First-principles data

DFT-r2SCAN predicts that PdF2-type MgF2 has a minimum Grüneisen parameter of zone-center modes above 50 cm⁻¹ of -0.91, a mode Grüneisen parameter γi for the highest zone-centre optical mode of 1.31, a slope of wavenumber versus pressure for the highest mode at the Brillouin zone centre of 5.27 cm⁻¹ per GPa, a highest zone-centre vibrational wavenumber excluding the longitudinal-optical (LO) shift of 466 cm^-1, a frequency–pressure slope of the highest-lying Raman line of 4.89 cm⁻¹ per GPa and a bulk modulus B under hydrostatic conditions of 116 GPa. Experiment gives MgF2 (P42/mnm) a highest zone-centre phonon of 515 cm⁻¹ (polarized Raman scattering at room temperature).

DFT-r2SCAN gives NaScAs2O7 (space group C2) a minimum Grüneisen parameter of zone-center modes above 50 cm⁻¹ of -1.89, a mode Grüneisen parameter γi for the highest zone-centre optical mode of 0.69, a slope of wavenumber versus pressure for the highest mode at the Brillouin zone centre of 6.40 cm⁻¹ per GPa, a highest zone-centre vibrational wavenumber excluding the longitudinal-optical (LO) shift of 918 cm^-1, a frequency–pressure slope of the highest-lying Raman line of 6.40 cm⁻¹ per GPa and a bulk modulus B under hydrostatic conditions of 100 GPa.